1. CdSe (space group P3121, #152): Stillinger-Weber (force field) V/N 26.7 Å^3/atom; vs observed: CdSe (P63mc): volume 28.05 Å³/atom (diffraction)
2. Al5P2AsSb2 (space group I-4m2): DFT-LDA V/N 23.6 Å^3/atom
3. Mo4InB2P (space group P-6m2, #187): MACE-MPA-0 (machine-learned potential) V/N 13.9 Å^3/atom
4. Ba2Ag2AsP (space group P-6m2, #187): HSE06 hybrid DFT V/N 27.1 Å^3/atom
5. NaPbSeI (space group R3m, #160): DFT (PBEsol) V/N 30.8 Å^3/atom
6. CuAgZnIn (space group F-43m, #216): HSE12 V/N 16.5 Å^3/atom
7. NaTaF6 (space group P42/mcm, #132): DFT (PBEsol) V/N 14.1 Å^3/atom
8. NiAgCu3Al2 (space group Cm, #8): r2SCAN+rVV10 V/N 12.7 Å^3/atom
9. GaAl2As3 (space group Immm): PET-OMAD-S (machine-learned potential) V/N 18.3 Å^3/atom
10. RbNaMgCl4 (space group I4mm, #107): OFR2 V/N 25.9 Å^3/atom
11. PdPtF6 (space group R-3): r2SCAN meta-GGA V/N 13.2 Å^3/atom; vs observed: volume 13.11 Å³/atom (diffraction)
12. TiRuAuPt (space group Pmmm, #47): r2SCAN meta-GGA V/N 15.1 Å^3/atom
13. Be2PbZnTe4 (space group P3m1, #156): HISS+SOC V/N 28.6 Å^3/atom
14. zinc-blende MgTe: PET-OMat-S (machine-learned potential) V/N 34.5 Å^3/atom; vs observed: MgTe (P63mc): volume 32.42 Å³/atom (diffraction)
15. RbKS (space group Pnma, #62): mBEEF V/N 33.4 Å^3/atom
16. Al2S2IBr (space group P1): HSE06+D3 V/N 30.0 Å^3/atom
17. TaIrAl (space group Imma, #74): optPBE-vdW V/N 15.7 Å^3/atom
18. NiCuAl2 (space group R3m, #160): HSE06 hybrid DFT V/N 12.9 Å^3/atom
19. TiPt6Pd (space group P4/mmm): HISS V/N 14.8 Å^3/atom
20. Sc3NbO (space group Pm-3m): SCAN+rVV10 V/N 17.2 Å^3/atom
21. Ba2AuCu (space group R3m, #160), +1.2% uniaxial deformation along [1-100]: HSEsol V/N 37.5 Å^3/atom
22. InAlGaAs2Sb (space group Cm, #8): r2SCAN meta-GGA V/N 26.8 Å^3/atom
23. NbRu2Pt (space group P4/mmm): WC V/N 14.6 Å^3/atom
24. WB2 (space group R-3m, #166): DFT-LDA V/N 9.3 Å^3/atom; vs observed: WB2 (P6/mmm): volume 8.03 Å³/atom (diffraction)